Computed values

Compound, Space group, System, Method, Remark, Result, experimental value
Zr5TaZn4, P4/mmm, "(110) surface, 9.4 Å film", HISS, doubtful: it includes the strain energy of another functional's geometry, specific surface energy 2.0 J m-2, -
Hf2InC MAX phase, "P63/mmc, No. 194", "neutral missing carbon atom, 32-atom cell, chemical potentials of the pure elements", r2SCAN meta-GGA, -, ΔEf 3.8 eV, -
HoVO4, I41/a, -, HSE06 hybrid DFT, doubtful: the gap is so narrow that the bands may be crossed or inverted, calculated Eg 0.1 eV, HoVO4 (I41/amd): band gap 3.79 eV (optical absorption)
Cu8Sn, "I4/mmm, No. 139", -, r2SCAN meta-GGA, -, cell length a 7.799 Å; c-axis length 3.724 Å; crystal density 9.194 g cm⁻³; mean nearest-neighbour distance 2.509 Å; shortest interatomic distance d_min 2.478 Å, -